Calculated properties

NiCuZn2 intermetallic (P4/mmm), (111)-oriented surface, NSP calculation; r2SCAN; work function φ 4.83 eV
In3AsSe3 (Pmn21); G0W0 with spin-orbit coupling; computed band gap Eg 1.20 eV
FeYGe2O7 (P21/c), ion: Cu, by: interstitial, directions: 1; r2SCAN+U (on a learned potential's structures, which DFT didn't relax again where its forces were small, with any size correction from that potential's own relaxations); migration energy Em of Cu_i along the easiest route 0.74 eV
Mg2Ni2Ta2O9 (P-3c1); r2SCAN+U; crystal density 6.97 g/cm³; energy relative to the most stable decomposition products 20 meV per atom
Y2MgTe4 (R-3m); G0W0 with spin-orbit coupling; computed band gap Eg 2.07 eV
cubic ZrMgF6; r2SCAN; volume 15.9 Å3/atom
CsZr4N5 (cesium zirconium nitride) (Cmmm); r2SCAN+rVV10; volume 15.3 Å3/atom
MgSrSi2O6 (C2/c), (110)-oriented surface; r2SCAN; E_vac − E_VBM 7.12 eV
Ti2RuIr2Ge2 (titanium ruthenium iridium germanide) (R3m); DD-RSH-CAM with spin-orbit coupling; computed DD-RSH-CAM minimum direct gap minus fundamental gap 0.35 eV
Ti4Pt2C3 (P4/mmm); r2SCAN; crystal density 9.40 g/cm³; energy relative to the most stable decomposition products 66 meV per atom; cohesive energy per atom 6.79 eV per atom; Fermi-level density of states 0.33 per eV per atom
K3AsTe3 (P213); r2SCAN+rVV10; volume 38.5 Å3/atom
YbNi2As2 (ytterbium nickel arsenide) (P4/nmm), (112)-oriented surface; RPBE; ΔE_O (RPBE) 0.09 eV; CO adsorption energy using the revised PBE functional of Hammer, Hansen and Nørskov -1.28 eV; RPBE adsorption energy difference ΔE_O − ΔE_CO 1.37 eV
MgSnI4 (magnesium tin iodide) (P-3m1); r2SCAN; volume 39.6 Å3/atom
ZnGa2GeN4 (P-42m); HSE06; computed band gap Eg 2.68 eV [experiment: ZnGa2GeN4 (alloy, P63mc): band gap 3.02 eV]
SnYLaRaOS (P4/nmm); r2SCAN+rVV10; volume 27.7 Å3/atom
Ni2Pt3 intermetallic (R-3m); r2SCAN; volume 13.9 Å3/atom